DFT results

At the r²SCAN level, 9R-barium metasilicate(01-12) shows a surface formation energy of 0.48 J/m^2. At the HSE level, orthorhombic lutetium chromite shows a calculated smallest direct band-gap energy Eg,dir of 4.53 eV, a crystal density of 8.60 g/cc and a decomposition energy ΔEd (compound minus competing phases) of -27 meV/atom. According to HSE06+D3, delafossite AgInO2 (R-3m) has a calculated smallest direct band-gap energy Eg,dir of 2.64 eV, a calculated band-gap energy (incl. SOC) of 1.69 eV, a crystal density of 7.35 g/cc and a decomposition energy ΔEd (compound minus competing phases) of -10 meV/atom. Experimentally, it has a smallest direct gap of 3.0 eV (3-layer polytype, powder, diffuse reflectance) and a band gap of 2.0 eV. At the r²SCAN level, YAsS (Pnma) shows a magnetic moment of 0.00 Bohr magnetons per atom.